Calculated properties

Crystal, Space group, Functional, Result, expt.
CaFeGe2Mn, I-4m2, DFT-r2SCAN, largest sphere-integrated spin magnetic moment 3.49 μ_B, -
PdYb, Pm-3m, DFT-r2SCAN, largest sphere-integrated spin magnetic moment 0.33 μ_B, -
technetium dioxide, P21/c, DFT-r2SCAN, largest sphere-integrated spin magnetic moment 1.18 μ_B; E(best non-AM order) − E(best AM order) -57 meV per magnetic atom, -
Ga4LaTi2, I4/mmm, DFT-r2SCAN, largest sphere-integrated spin magnetic moment 0.97 μ_B, -
GeLaMn2N, Cmcm, DFT-r2SCAN, largest sphere-integrated spin magnetic moment 3.10 μ_B; E(best non-AM order) − E(best AM order) -203 meV per magnetic atom, -
Co7Si2Y3, R-3m, DFT-r2SCAN, largest sphere-integrated spin magnetic moment 1.85 μ_B, -
BaK4Np3O12, Im-3m, r2SCAN+U, largest sphere-integrated spin magnetic moment 0.95 μ_B, -
Co6Si4Zr, P-6m2, DFT-r2SCAN, largest sphere-integrated spin magnetic moment 0.78 μ_B, -
Co3Ga8Y3, Immm, DFT-r2SCAN, largest sphere-integrated spin magnetic moment 1.74 μ_B, -
Sr3Fe2O5Br2, I4/mmm, r2SCAN+U+rVV10, largest sphere-integrated spin magnetic moment 3.75 μ_B, "ordered moment 4.07 μB (for Fe, 2 K, neutron powder diffraction)"
CeCm5N6, C2/m, DFT-r2SCAN, largest sphere-integrated spin magnetic moment 6.49 μ_B, -
Na4Pa3ScTe8, R-3m, r2SCAN+rVV10, largest sphere-integrated spin magnetic moment 1.43 μ_B, -
tetrahedral lithium iron(III) oxide, -, r2SCAN+U, largest sphere-integrated spin magnetic moment 3.71 μ_B; average spin splitting within 1 eV below the valence band maximum 0.021 eV; mean spin-splitting energy over the first 1 eV of the unoccupied bands 0.008 eV; E(best non-AM order) − E(best AM order) 49 meV per magnetic atom, "LiFeO2 (tetragonal, I41/amd): ordered moment 4.5 μB (for Fe, 77 K)"
CoCrP2Sr, I-4m2, DFT-r2SCAN, largest sphere-integrated spin magnetic moment 2.34 μ_B, -
O8Rh3Sr2, C2/m, DFT-r2SCAN, largest sphere-integrated spin magnetic moment 0.47 μ_B, -
Cl12Sc7, R3, DFT-r2SCAN, largest sphere-integrated spin magnetic moment 0.52 μ_B, -
manganese diphosphide, Pnnm, DFT-r2SCAN, largest sphere-integrated spin magnetic moment 1.68 μ_B; E(best non-AM order) − E(best AM order) -44 meV per magnetic atom, -
Ag2PuRb2Te4, C2/m, r2SCAN+rVV10, largest sphere-integrated spin magnetic moment 4.68 μ_B, -
MgCr6P4, P-6m2, DFT-r2SCAN, largest sphere-integrated spin magnetic moment 2.79 μ_B, -
VGaSn, Pnma, DFT-r2SCAN, largest sphere-integrated spin magnetic moment 1.65 μ_B, -
O10UV3, P-1, r2SCAN+U, largest sphere-integrated spin magnetic moment 0.70 μ_B, -
CaCoGa, P4/nmm, DFT-r2SCAN, largest sphere-integrated spin magnetic moment 1.47 μ_B, -
InMnScTe3, Cmcm, r2SCAN+rVV10, largest sphere-integrated spin magnetic moment 4.15 μ_B, -
CCrV, Fdd2, DFT-r2SCAN, largest sphere-integrated spin magnetic moment 1.31 μ_B; average spin splitting within 1 eV below the valence band maximum 0.062 eV; mean spin-splitting energy over the first 1 eV of the unoccupied bands 0.050 eV; maximum current spin polarization 23 %; E(best non-AM order) − E(best AM order) 4.6 meV per magnetic atom, -
GaLi4O6Ru, C2, DFT-r2SCAN, largest sphere-integrated spin magnetic moment 1.60 μ_B, -
AmBaCu3O7Sr, Pmm2, r2SCAN+U, largest sphere-integrated spin magnetic moment 5.08 μ_B, -
Ce2LaNa3Se6, C2/m, r2SCAN+rVV10, largest sphere-integrated spin magnetic moment 1.01 μ_B, -
LiO8Ru3, P21/c, DFT-r2SCAN, largest sphere-integrated spin magnetic moment 1.18 μ_B; E(best non-AM order) − E(best AM order) -80 meV per magnetic atom, -
BaCuGdSeTe2, Cmcm, r2SCAN+rVV10, largest sphere-integrated spin magnetic moment 6.99 μ_B; average spin splitting within 1 eV below the valence band maximum 0.010 eV; mean spin-splitting energy over the first 1 eV of the unoccupied bands 0.005 eV; E(best non-AM order) − E(best AM order) 0.0 meV per magnetic atom, -
Br4ILiU, C2/m, r2SCAN+U, largest sphere-integrated spin magnetic moment 1.95 μ_B, -
CuCrTiS4, Pnma, DFT-r2SCAN, largest sphere-integrated spin magnetic moment 2.68 μ_B; E(best non-AM order) − E(best AM order) -4.3 meV per magnetic atom, -
BaSrBiFeO6, F-43m, r2SCAN+U, largest sphere-integrated spin magnetic moment 3.92 μ_B, -